Computed values

With DFT (PBE), we obtain for rutile GeO2 [P42/mnm] a V/N of 9.8 A^3/atom. In experiments on it, the volume is 9.23 Å³/atom (diffraction).